Simulation summary

Compound, Space group, Case, Method, Mean atomic volume [A^3/atom], expt.
Sn4C3Ge, R3m, +0.8% biaxial strain in the (0001) plane, LDA, 17.9, -
B2 MgSc, Pm-3m, +2% uniaxial strain along [110], r²SCAN+rVV10, 23.4, -
rock-salt VH, Fm-3m, -, PET-OMat-S (machine-learned potential), 7.7, -
NaCl-type MgSe, -, -, PET-MAD-S 1.6 (machine-learned potential), 20.5, -
K2LiVS4, Fddd, -, PET-OMat-S (machine-learned potential), 26.8, -
Fe2Co2Ni, I4mm, -, EAM (force field), 11.3, -
α-Fe, -, -, BLYP, 11.9, "volume = 11.64 Å³/atom (10 K, diffraction)"
Ge3Si5, Amm2, -, CHGNet 0.3.0 (machine-learned potential), 21.6, -